First-principles data

compound & symmetry & theory & computed band gap [eV] & measured \\
\hline
zinc blende ZnS & No. 216 & ωB97X & 7.95 & band gap 3.7 eV (295 K, optical transmission) \\